PET-OMAD-S (machine-learned potential) predicts that MoCuZn in P4mm has an average volume per atom of 13 A^3/atom.

r2SCAN meta-GGA predicts that Co2PtAl3 in P4/mmm, No. 123 has an average volume per atom of 12 A^3/atom.

PET-OMat-S (machine-learned potential) predicts that Hf3ZrGe4Sb4 in I4mm, No. 107 (at 1 GPa) has an average volume per atom of 21 A^3/atom.

HSEsol predicts that Al4LaY in F-43m, No. 216 has an average volume per atom of 21 A^3/atom.

r2SCAN meta-GGA predicts that Zn2SSe in I4_1/amd, No. 141 (at 2 GPa) has an average volume per atom of 17 A^3/atom.

When WS2 (P63/mmc) at ambient pressure is measured, the volume is 17.68 Å³/atom (diffraction). GFN1-xTB (tight binding) gives tungstenite (tungsten disulfide) in P6_3/mmc, No. 194 (at 3 GPa) an average volume per atom of 16 A^3/atom.

WC predicts that half-Heusler lithium zinc arsenide in F-43m, No. 216 (-1% uniaxial strain along [110]) has an average volume per atom of 17 A^3/atom.

PET-OMat-S (machine-learned potential) predicts that Nb2Pt3 in I4/mmm, No. 139 has an average volume per atom of 16 A^3/atom.

DFT (PBEsol) gives Ca2Mg2AsSe2Cl in Imm2, No. 44 an average volume per atom of 23 A^3/atom.

r2SCAN meta-GGA gives Ga2Al3N5 in R3m (at 2 GPa) an average volume per atom of 11 A^3/atom.

HISS gives In3AlPAs3 in R3m an average volume per atom of 26 A^3/atom.

When unstrained Ba2LaNbO6 (C2/m) is measured, the volume is 16.10 Å³/atom (diffraction). DFT (PBEsol) gives Ba2LaNbO6 in C2/m, No. 12 (-1% uniaxial strain along [010]) an average volume per atom of 16 A^3/atom.

PET-MAD-S 1.6+D3(BJ) (machine-learned potential) predicts that In4SeS5 in Cm, No. 8 has an average volume per atom of 23 A^3/atom.

DFT (PBEsol) gives Cd4S3Se in I4/mmm, No. 139 an average volume per atom of 20 A^3/atom.

PET-OMat-S (machine-learned potential) gives Ga5P4Sb in I-4, No. 82 an average volume per atom of 22 A^3/atom.

PET-MAD-S 1.6 (machine-learned potential) predicts that BaAlGa2Si in I4mm, No. 107 has an average volume per atom of 22 A^3/atom.

PET-OMat-S (machine-learned potential) predicts that RbSbTe2 in R-3m, No. 166 has an average volume per atom of 38 A^3/atom.

HSE06 hybrid DFT predicts that KSc2NbO6 in C2/m, No. 12 has an average volume per atom of 13 A^3/atom.

SOGGA gives Cd2Sn2PAs3 in C2, No. 5 an average volume per atom of 27 A^3/atom.

BEEF-vdW gives KGaTe2 in I-42d, No. 122 an average volume per atom of 38 A^3/atom.

r²SCAN+D3(BJ) predicts that GeSnS3Te in P3m1, No. 156 (-1.5% biaxial strain in the (0001) plane) has an average volume per atom of 23 A^3/atom.

r2SCAN meta-GGA predicts that HfRu2Ge in Fm-3m, No. 225 has an average volume per atom of 15 A^3/atom.

Stillinger-Weber (force field) gives HgZn2SeTe2 in P3m1 an average volume per atom of 28 A^3/atom.

PET-OMAD-S (machine-learned potential) predicts that CaIrCu in Imma, No. 74 has an average volume per atom of 17 A^3/atom.